Simulation summary

formula & symmetry & theory & result & lab value \\
\hline
Fr2Cu3SnF12 & #166 & r2SCAN+U & computed least direct gap 2.94 eV; computed band gap with spin-orbit coupling 2.92 eV & - \\
VB2O4 & #15 & HSE06 hybrid DFT & computed least direct gap 4.89 eV & - \\
Ag3CdCl8 & #12 & HSE06 hybrid DFT & computed least direct gap 1.11 eV & - \\
CuZnTi(PO4)3 & #161 & r2SCAN meta-GGA & computed least direct gap 1.22 eV & - \\
Na2LiHgF6 & #1 & HSE06 hybrid DFT & computed least direct gap 1.68 eV; computed band gap with spin-orbit coupling 1.57 eV & - \\
ThIBr3 & #12 & HSE06 hybrid DFT & computed least direct gap 4.10 eV; computed band gap with spin-orbit coupling 3.72 eV; computed least direct gap with spin-orbit coupling 3.94 eV & - \\
Pb2Rh2O7 pyrochlore & - & HSE06 hybrid DFT & computed least direct gap 1.27 eV; computed band gap with spin-orbit coupling 1.16 eV; computed least direct gap with spin-orbit coupling 1.26 eV & - \\
Rb2BeTiSe4 & #70 & HSE06 hybrid DFT & computed least direct gap 2.60 eV; computed band gap with spin-orbit coupling 2.59 eV & - \\
BaHfCl6 & #15 & HSE06 hybrid DFT & computed least direct gap 5.26 eV; computed band gap with spin-orbit coupling 5.20 eV; computed least direct gap with spin-orbit coupling 5.24 eV & - \\
monoclinic cesium trichlorostannate & - & HSE06 hybrid DFT & computed least direct gap 3.61 eV; computed band gap with spin-orbit coupling 3.55 eV; computed least direct gap with spin-orbit coupling 3.55 eV & optical gap = 3.33 eV (at room temperature, by UV-visible absorption spectroscopy, on a powder) \\
Cs3CrH6 & Fm-3m & HSE06 hybrid DFT & computed least direct gap 4.41 eV & - \\
Cs4Fe2O5 & #15 & HSE06 hybrid DFT & computed least direct gap 3.92 eV & - \\